Calculated properties

Compound; Symmetry; System; Method; Remark; Cell volume per atom [A^3/atom]; lab value
NiCoPdPt3Ge6; Pm; -; r²SCAN; -; 14.9; -
CdAgNaSeS; P3m1; 1 + 1 superlattice; r²SCAN; -; 22.8; -
AgAl; P-3m1; 4 + 4 superlattice; LDA; -; 16.0; AgAl (R-3m): volume = 17.18 Å³/atom (diffraction)
HfTiBr3Cl3; P31m; 3 + 3 superlattice; rev-vdW-DF2; doubtful; 27.2; -
CoLa2Ba; R3m; -; PBEsol; -; 34.6; -
delafossite silver gallate; R-3m; -; r²SCAN; -; 12.0; AgGaO2 (Pna21): volume = 13.59 Å³/atom (293 K, diffraction)
Ba2H2O2BrCl; P3m1; 2 + 2 superlattice; PBEsol; -; 22.0; -
FeNb2; I4/mmm; -; LDA; -; 14.7; -
Ir3ScB2; P6/mmm; -; PBEsol; -; 12.8; -
CdGeN2; I-42d; -; PET-OMAD-S (machine-learned potential); -; 13.0; -
Ir7Ni4Co; Cmmm; -; MACE-MPA-0 (machine-learned potential); -; 13.2; -
Ti4CO2N; P4/mmm; 1 + 1 superlattice; r²SCAN; -; 9.8; -